Calculated properties

r2SCAN gives Sc substituting for Al in B2 CoAl in Pm-3m (1 in 16) a cell parameter a of 2.841 angstrom, an average of the 8 shortest interatomic distances from the doping site of 2.511 angstrom and a ΔV_atom/V_atom of 1.916 %.
r2SCAN predicts that Cu substituting for Rh (next to 4 Rh, 8 Ti and 2 V) in Ti6VRh5 in C2/m (1 in 15) has a cell parameter a of 4.332 angstrom, a b-axis length of 12.97 angstrom, a c lattice constant of 6.233 angstrom, an average of the 14 shortest interatomic distances from the doping site of 2.829 angstrom and a ΔV_atom/V_atom of -0.183 %.
r2SCAN gives gold replacing rhodium in Y-Rh-Bi compound YRhBi2 in C2/m, No. 12 (site fraction 1/8) (remark: doubtful: the cells may differ in a second way, such as a distortion that only some of them made, so their differences needn't come from the stated change) a cell parameter a of 6.526 angstrom, a b-axis length of 6.737 angstrom, a c lattice constant of 9.718 angstrom, an average of the 12 shortest interatomic distances from the doping site of 3.134 angstrom and a ΔV_atom/V_atom of 2.206 %.
r2SCAN predicts that W substituting for Nb in ZrTaNb2 in P4/mmm (25% W) has a cell parameter a of 3.314 angstrom, a c lattice constant of 6.859 angstrom, an average of the 14 shortest interatomic distances from the doping site of 3.083 angstrom and a ΔV_atom/V_atom of -2.113 %.
r2SCAN gives the La-Zr-Ir compound LaZr2Ir2 in I4/mmm, No. 139 a cell parameter a of 4.564 angstrom and a c lattice constant of 10.96 angstrom.
r2SCAN gives gold replacing tungsten in beta-tungsten diphosphide (doped with 8.33% gold) a cell parameter a of 3.185 angstrom, a b-axis length of 11.28 angstrom, a c lattice constant of 5.022 angstrom, an average of the 7 shortest interatomic distances from the doping site of 2.614 angstrom and a ΔV_atom/V_atom of 1.626 %.
r2SCAN gives zinc-blende tin carbide a cell parameter a of 5.052 angstrom, a density of 6.736 g cm⁻³, a mean NN distance of 2.187 angstrom and an average distance from C to its 4 nearest neighbors of 2.187 angstrom.
PBEsol gives Ti2S3 in P-31c a cell parameter a of 5.823 angstrom and a c lattice constant of 11.49 angstrom.
r2SCAN predicts that selenium replacing oxygen (site 4 of 4) in BaH2O7Br2 in C2/c, No. 15 (site fraction 1/14) has a cell parameter a of 13.34 angstrom, a b-axis length of 8.544 angstrom, a c lattice constant of 9.395 angstrom, an average distance from the dopant atom to the nearest neighboring atom of 2.299 angstrom and a ΔV_atom/V_atom of 11.95 %.
r2SCAN gives the rubidium gold carbide RbAuC2 in P4/mmm, No. 123 a cell parameter a of 4.491 angstrom and a c lattice constant of 5.192 angstrom.
r2SCAN+D3(BJ) predicts that SnGeSSe3 in P3m1 has a cell parameter a of 3.670 angstrom and a c lattice constant of 24.41 angstrom.
r2SCAN predicts that the calcium indium tin oxide CaIn2SnO6 in R3, No. 146 has a cell parameter a of 5.544 angstrom and a c lattice constant of 14.78 angstrom.
r2SCAN gives In2Al4N3P3 in P1 a cell parameter a of 3.521 angstrom, a b-axis length of 6.072 angstrom and a c lattice constant of 9.461 angstrom.
r2SCAN gives ordered InAs0.4Sb0.6 in Cm, No. 8 a cell parameter a of 14.96 angstrom, a b-axis length of 4.516 angstrom, a c lattice constant of 11.04 angstrom, a density of 5.579 g cm⁻³, a mean NN distance of 2.706 angstrom and a lattice angle β of the conventional cell of 119.6 deg.
r2SCAN predicts that the Au-Ag compound Au2Ag3 in C2/m, No. 12 has a cell parameter a of 9.148 angstrom, a b-axis length of 4.111 angstrom, a c lattice constant of 6.468 angstrom, a density of 13.72 g cm⁻³, a mean NN distance of 2.894 angstrom and a lattice angle β of the conventional cell of 134.4 deg.
HSE06 gives manganese replacing gallium in InGaZnO4 (IGZO) in R3m, No. 160 (site fraction 1/4) a cell parameter a of 3.324 angstrom, a c lattice constant of 25.63 angstrom, an average of the 5 shortest interatomic distances from the doping site of 1.942 angstrom and a ΔV_atom/V_atom of 0.224 %.
r2SCAN+D3(BJ) predicts that SO3 (sulfur trioxide) in P2_1/c, No. 14 has a cell parameter a of 6.091 angstrom, a b-axis length of 4.046 angstrom and a c lattice constant of 8.956 angstrom. In experiments on it, a = 6.2, b = 4.06, c = 9.31 Å (X-ray diffraction, on the paper's own axes).
r2SCAN predicts that Ga4BAs4Sb in R3m, No. 160 has a cell parameter a of 3.964 angstrom and a c lattice constant of 48.79 angstrom.
r2SCAN predicts that arsenic replacing germanium in Hf3GeCN in P-3m1, No. 164 (site fraction 1/6) has a cell parameter a of 3.266 angstrom, a c lattice constant of 18.58 angstrom, an average of the 6 shortest interatomic distances from the doping site of 2.792 angstrom and a ΔV_atom/V_atom of -0.042 %.
PBEsol predicts that tungsten replacing molybdenum in Mo-Mn-Ga compound MoMn2Ga in P4/mmm, No. 123 (doped with 25% tungsten) has a cell parameter a of 2.973 angstrom, a c lattice constant of 5.646 angstrom, an average of the 14 shortest interatomic distances from the doping site of 2.699 angstrom and a ΔV_atom/V_atom of 0.110 %.
r2SCAN gives mercury replacing antimony in CuLa2SbS5 in Ima2, No. 46 (site fraction 1/4) a cell parameter a of 13.30 angstrom, a b-axis length of 7.549 angstrom, a c lattice constant of 7.761 angstrom, an average of the 4 shortest interatomic distances from the doping site of 2.709 angstrom and a ΔV_atom/V_atom of -0.048 %.
r2SCAN+D3(BJ) gives Ga substituting for Pt in ZrSnPtSe6 in P3m1 (1 in 4) a cell parameter a of 3.779 angstrom, a c lattice constant of 17.54 angstrom, an average of the 6 shortest interatomic distances from the doping site of 2.597 angstrom and a ΔV_atom/V_atom of -0.857 %.
r2SCAN predicts that the Ag-Cu compound Ag5Cu3 in C2/m, No. 12 has a cell parameter a of 9.510 angstrom, a b-axis length of 2.879 angstrom, a c lattice constant of 9.248 angstrom, a density of 10.01 g cm⁻³, a mean NN distance of 2.632 angstrom and a lattice angle β of the conventional cell of 107.0 deg.
PBEsol gives lithium replacing aluminum in NiAl2O4 (nickel aluminate) in I4_1/amd, No. 141 (site fraction 1/8) a cell parameter a of 5.696 angstrom, a c lattice constant of 8.042 angstrom, an average of the 6 shortest interatomic distances from the doping site of 2.036 angstrom and a ΔV_atom/V_atom of -0.685 %.